Calculated properties

Mg3PtAl3Ge2 (magnesium platinum aluminum germanide) in P-62m / r2SCAN-L / average volume per atom: 17 Å3/atom
W2Mo2S7Se in P3m1, (0001) biaxial strain, ε = -0.75% / optB88-vdW / calculated lowest direct band-gap energy E_dir: 1.339 eV
InGaS3 (indium gallium sulfide) in P63/mmc / MACE-MPA-0 (machine-learned potential) / lowest optical phonon frequency at Γ (imaginary shown as negative): -106.0 1/cm
GaPOSe3 in P1 / DFT (LDA) / calculated band gap: 1.7 eV
SrRhCoP2 (strontium rhodium cobalt phosphide) in I-4m2 / SevenNet-0 (machine-learned potential) / elastic stiffness coefficient c44: 9.51 GPa / polycrystalline Poisson's ratio ν (Hill average): 0.383 / v_L (polycrystal): 4.130 km/s / polycrystalline transverse sound velocity: 1.798 km/s / θ_D from the mean sound velocity: 231.0 K
TiSi2C3 in P63mc / SOGGA11 / static dielectric constant ε_0: 17
ZrRh2Au intermetallic in P4/mmm / DFT (r2SCAN) / average volume per atom: 16 Å3/atom
CdGa4Sb4Se in R3m / DFT-PBEsol (remark: without LO-TO splitting) / maximum zone-center phonon frequency (no LO-TO splitting): 237 1/cm
Cd3S2Se in Immm / DFT (r2SCAN) / formation energy from the elements: -0.7 eV per atom
NiCu2 intermetallic in P-3m1, uniaxially strained by +2.25% along [11-20] / hybrid DFT (HSE06) / lowest optical phonon frequency at Γ (imaginary shown as negative): 96.10 1/cm
KRb3Sr4Bi2As2 in Imm2 / DFT-PBEsol / average volume per atom: 42 Å3/atom
NaRhS2 (sodium rhodium sulfide) in P-3m1, uniaxially strained by +1% along [11-20] / r2SCAN+D3(BJ)-ATM / lowest optical phonon frequency at Γ (imaginary shown as negative): 136.8 1/cm / average ε_∞: 9.637 / orientationally averaged refractive index in the long-wavelength limit: 3.104
TeS in P63mc / RPA@r2SCAN (remark: doubtful: it includes the strain energy of another functional's geometry) / formation energy from the elements: 0.5 eV per atom
Ba2LaRuO6 (barium lanthanum ruthenium oxide) in R-3, uniaxial [0001] strain of +2%, laterally clamped / mBJ (remark: not the ground state) / largest local magnetic moment (spin contribution): 2.119 μ_B; vs experiment: unstrained Ba2LaRuO6 (P-1): ordered moment 1.96 μB (powder, for Ru, neutron diffraction)
CdHg3Zn4Se8 (cadmium mercury zinc selenide) in P3m1 / DFT (LDA) / formation energy from the elements: -0.5 eV per atom
Ga3AsSb2 in P3m1, at 6 GPa / DFT (LDA) / average volume per atom: 24 Å3/atom
CaZrN2 (calcium zirconium nitride) in R-3m, 1.5 GPa / HLE16 / calculated lowest direct band-gap energy E_dir: 1.586 eV
CdZn3Se3Te in P3m1, uniaxially strained by +0.75% along [11-20] / SevenNet-0 (machine-learned potential) / average volume per atom: 27 Å3/atom
zinc blende HgTe, uniaxially strained by -0.5% along [110] / PBEsol+D3(BJ) / strain energy: 0.090 meV/atom / uniaxial normal stress (compression negative): -0.177 GPa
Ca2ZnO3 in P21/m / AK13 / calculated band gap: 4.4 eV
Cs2KCo3Se6 in C2/m, -1.2% biaxial strain in the (100) plane / hybrid DFT (HSE06) (remark: without LO-TO splitting) / maximum zone-center phonon frequency (no LO-TO splitting): 292 1/cm
Cd5SSe3Te in R3m / SevenNet-l3i5 (machine-learned potential) / incompressibility: 43 GPa
HfCoP (hafnium cobalt phosphide) in P-62m / TPSS / density of states within about 0.2 eV of the Fermi energy: 0.593 states/eV per atom
KInC2O6 in R-3, (0001) biaxial strain, ε = +1.6% / hybrid DFT (HSE06) / calculated lowest direct band-gap energy E_dir: 5.811 eV / strain energy: 2.579 meV/atom / mean in-plane stress (negative in compression): 1.958 GPa